DFT results

1. YFe₂B₂ in Fddd: PBE shear elastic modulus 62.5 GPa, E 167 GPa
2. CoCl2 in Imma: r2SCAN+rVV10 crystallographic density Dx 3.53 g cm⁻³, signed distance to the hull of all other phases (positive above) 11 meV per atom, cohesive energy (E_coh) 3.60 eV/atom; vs experiment: CoCl2 (R-3m): cohesive energy 3.47 eV per atom; CoCl2 (hexagonal, R-3m): density 3.36 g/cm³ (298 K)
3. Sm₂Zn₇Sb₇ in R3m: r2SCAN cell volume per atom 26.9 Å³ per atom
4. Na2NiVCl6 in R3: r2SCAN+U cell volume per atom 21.4 Å³ per atom
5. Rb₂As₄O₇ in C2: r2SCAN heat of formation -1.49 eV/atom
6. MnHPO₄ in C2/c: r2SCAN+U crystallographic density Dx 3.32 g cm⁻³, signed distance to the hull of all other phases (positive above) 7 meV per atom
7. Cs₃As₅O₉ in P31m: PBE crystallographic density Dx 3.70 g cm⁻³, signed distance to the hull of all other phases (positive above) -34 meV per atom, cohesive energy (E_coh) 4.10 eV/atom
8. CaMnRuSi2 in P4/nmm: r2SCAN largest atomic magnetic moment 3.57 Bohr magnetons, magnetic polarization J 0.00 T, modulus of the electron spin polarization P(EF) 0.0 %, magnetic energy difference ΔE = E_other − EFM (lowest-energy other order) -183 meV per magnetic atom
9. La₃ScAs₅ in P6₃/mcm: PBE calculated E_gap 0.00 eV
10. CrReO₆ in P1: r2SCAN crystallographic density Dx 5.26 g cm⁻³, cohesive energy (E_coh) 5.17 eV/atom
11. P₃N₅ in Imm2: PBE cell volume per atom 10.3 Å³ per atom; vs experiment: volume 9.25 Å³/atom (diffraction)
12. MnTcI₆ in P312: r2SCAN+U+rVV10 heat of formation -0.46 eV/atom
13. RaThBr6 in P-1: r2SCAN+rVV10 crystallographic density Dx 5.97 g cm⁻³, signed distance to the hull of all other phases (positive above) -6 meV per atom, cohesive energy (E_coh) 4.30 eV/atom
14. MnTiO₄ in I4₁/a: r2SCAN+U crystallographic density Dx 4.68 g cm⁻³, signed distance to the hull of all other phases (positive above) 19 meV per atom
15. GdVO3 in Pnma: r2SCAN crystallographic density Dx 7.40 g cm⁻³, signed distance to the hull of all other phases (positive above) -66 meV per atom, cohesive energy (E_coh) 6.69 eV/atom; vs experiment: density 7.41 g/cm³ (perovskite, from unit-cell volume)
16. Rb₂AuBi in Cmcm: r2SCAN magnetization M 0.00 Bohr magnetons per atom
17. Ca₂AuBi in Amm2: r2SCAN+rVV10 cell volume per atom 28.2 Å³ per atom
18. VOBr in R-3m: r2SCAN+rVV10 crystallographic density Dx 5.10 g cm⁻³, cohesive energy (E_coh) 5.06 eV/atom; vs experiment: VOBr (Pmmn): density 4.53 g/cm³ (X-ray density)
19. LaPd₃Pt₂ in Imm2: r2SCAN magnetization M 0.00 Bohr magnetons per atom
20. MgBrCl in P21/c: r2SCAN clamped-ion permittivity ε∞ computed with the r2SCAN functional 3.03
21. Ti₂TaB₆ in P6/mmm: PBE heat of formation -0.96 eV/atom
22. SrCa2Br6 in C2/m: PBE crystallographic density Dx 3.05 g cm⁻³, signed distance to the hull of all other phases (positive above) 7 meV per atom, cohesive energy (E_coh) 3.61 eV/atom
23. Rb₂HgF₆ in I4/mmm: r2SCAN crystallographic density Dx 3.59 g cm⁻³, cohesive energy (E_coh) 2.75 eV/atom
24. rock-salt CoO in Fm-3m: r2SCAN+U crystallographic density Dx 6.43 g cm⁻³; vs experiment: density 6.45 g/cm³ (fcc)